First-principles data

compound & symmetry & system & method & remark & result & experimental value \\
\hline
B2 TaW & - & - & MACE-MPA-0 (machine-learned potential) & - & volume 17.1 Å³ per atom & - \\
tetragonal intermetallic RuNi & P4/mmm & ε_[100] = +1.5%, uniaxial & PET-OMat-S (machine-learned potential) & - & ΔE vs. the undeformed cell 1.776 meV per atom; uniaxial tensile stress (negative in compression) 3.001 GPa & - \\
orthorhombic ruthenium cobalt silicide (RuCo$_{3}$Si$_{8}$) & Cmmm & under an applied pressure of 10 GPa & r²SCAN & - & N(E) within ~0.4 eV of E$_{F}$ 0.361 states/eV per atom & - \\
cubic intermetallic LiMg$_{3}$ & Fm$\bar{3}$m & - & AM05 & - & N(E) within ~0.2 eV of E$_{F}$ 0.310 states/eV per atom; Fermi velocity averaged over the Fermi surface 10.38 10⁵ m/s & - \\
hexagonal platinum silicide (PtSi) & P6$_{3}$/mmc & - & r²SCAN & - & enthalpy of formation -0.59 eV/atom & PtSi (Pnma): formation enthalpy = -120 kJ/mol, or -0.62 eV/atom (298.15 K) \\
tetragonal intermetallic RuAl$_{3}$Cu$_{2}$ & P4mm & under an applied pressure of 1.5 GPa & PET-OMat-S (machine-learned potential) & - & volume 14.0 Å³ per atom & - \\
trigonal GeBi$_{2}$Sb$_{2}$S$_{7}$ & P3m1 & - & rev-vdW-DF2 & - & electron band mass 0.21 m₀ & - \\
tetragonal barium lutetium chromium oxide (Ba$_{2}$LuCr$_{3}$O$_{8}$) & P4/mmm & - & PBE+U & - & magnetic moment per atom 0.00 Bohr magnetons per atom & - \\
orthorhombic hafnium niobium vanadium oxide (HfNb$_{2}$VO$_{8}$) & Cmmm & - & SevenNet-l3i5 (machine-learned potential) & - & lowest zone-center optical phonon frequency (negative if imaginary) -80.28 cm⁻¹ & - \\
orthorhombic GeZrO$_{4}$ & Cmmm & - & LDA & - & volume 10.8 Å³ per atom & GeZrO4 (I41/a): volume = 10.41 Å³/atom (diffraction) \\
tetragonal hafnium zirconium oxide (Hf$_{2}$Zr$_{3}$O$_{10}$) & I4/mmm & (001) plane strained biaxially by +1% & GGA-PBE & - & direction-averaged hole mass m$_{h}$ (harmonic mean) 0.711 m₀; ΔE vs. the undeformed cell 3.747 meV per atom; ⟨σ$_{∥}$⟩ (tension positive) 5.776 GPa & - \\
delafossite ScCuO$_{2}$ & R$\bar{3}$m & - & GGA-PBEsol & without LO-TO splitting & highest phonon wavenumber at q = 0 (without LO–TO splitting) 693 cm⁻¹ & - \\
hexagonal intermetallic RhCo & P$\bar{6}$m2 & - & GGA-PBE & - & volume 12.8 Å³ per atom & - \\
monoclinic cadmium nickel chloride (CdNiCl$_{4}$) & C2/m & ε_[010] = +2.4%, uniaxial & rVV10 & - & largest local spin magnetic moment μ$_{spin}$ 1.496 μB; ΔE vs. the undeformed cell 2.321 meV per atom; uniaxial tensile stress (negative in compression) 1.356 GPa & - \\
tetragonal DyFe₈Co₄ & I4/mmm & - & GGA-PBE & - & enthalpy of formation -0.03 eV/atom & - \\
hcp nickel & P6$_{3}$/mmc & - & PW91 & - & magnetic moment per atom 0.62 Bohr magnetons per atom & Ni (fcc, Fm-3m): saturation moment per atom = 0.606 μB (0 K) \\
rhombohedral sodium tantalum niobium oxide (Na$_{2}$TaNbO$_{6}$) & R3 & ε_[0001] = -0.75%, uniaxial & SevenNet-l3i5 (machine-learned potential) & - & volume 12.4 Å³ per atom & - \\
monoclinic GaAlNP & Cm & - & HSE06@PBE & - & theoretical smallest direct gap 1.018 eV & - \\
monoclinic intermetallic ZrNb$_{5}$ & P2/m & - & GGA-PBEsol & - & N(E) within ~0.2 eV of E$_{F}$ 1.505 states/eV per atom & - \\
SrPbGeO4 & P212121 & +1.5% biaxial strain in the (010) plane & GGA-PBE & doubtful & electron band mass 0.91 m₀ & - \\
trigonal Al$_{2}$BAs$_{3}$ & P3m1 & constrained to the Ga$_{2}$BAs$_{3}$ lattice & HSE & - & theoretical band gap E$_{g}$ 1.00 eV & - \\
monoclinic Ga$_{2}$AlBAs$_{4}$ & Pm & - & HSE06@PBE & - & theoretical band gap E$_{g}$ 1.15 eV & - \\
h-magnesia & - & biaxially strained by -2.4% in the (11$\bar{2}$0) plane, cell otherwise fixed & GGA-PBE & - & lowest zone-center optical phonon frequency (negative if imaginary) 292.0 cm⁻¹; average ε$_{∞}$ 2.934; long-wavelength index of refraction (isotropic average) 1.713 & unstrained MgO (Fm-3m): electronic permittivity = 3 (square of refractive index), refractive index = 1.736 (visible spectrum) \\
triclinic H$_{12}$CuSnN$_{2}$O$_{6}$ & P$\bar{1}$ & (100) plane strained biaxially by -3% & PET-OMat-S+D3(BJ) (machine-learned potential) & - & ΔE vs. the undeformed cell 4.596 meV per atom; ⟨σ$_{∥}$⟩ (tension positive) -3.438 GPa & - \\
monoclinic Bi$_{4}$PO$_{4}$Br & C2/m & - & HSE & - & theoretical band gap E$_{g}$ 0.86 eV & - \\
YMn3Nb3Ge6 & P6mm & +1.6% biaxial strain in the (0001) plane, other dimensions held & optB86b-vdW & - & theoretical band gap E$_{g}$ 0.00 eV & - \\
tetragonal scandium indium nitride (Sc$_{2}$InN$_{3}$) & P4/mmm & +4.5% axial strain along [001] at fixed cross-section & HSEsol & doubtful: the step to a band edge, which was taken from another method's bands, may not hold here & theoretical band gap E$_{g}$ 1.23 eV & - \\
tetragonal cadmium manganite (CdMn$_{2}$O$_{4}$) & I4$_{1}$/a & - & LAK & not the ground state & theoretical band gap E$_{g}$ 0.97 eV & - \\
D019 MoCo$_{3}$ & - & - & r²SCAN & - & N(E) within ~0.2 eV of E$_{F}$ 0.617 states/eV per atom; spin polarization near the Fermi level 21.29 %; largest local spin magnetic moment μ$_{spin}$ 0.844 μB & - \\
L12 triiron aluminide & - & spin polarization neglected & GGA-PBEsol & - & a 3.524 angstrom; density 7.383 g/cm3; average nearest-neighbour interatomic distance 2.492 angstrom & Fe3Al (DO3, Fm-3m): density = 6720 kg/m³ (nominal Fe3Al, alloy listed with about 2.5 wt% Cr and 1 wt% Nb) \\
ScGaN2 & P3m1 & -1% biaxial strain in the (11-20) plane & PET-OMAD-S (machine-learned potential) & - & volume 12.6 Å³ per atom & - \\
MnBi2S4 & - & sheet, +1% biaxial strain in its plane & HSE & - & ionization energy 6.25 eV & - \\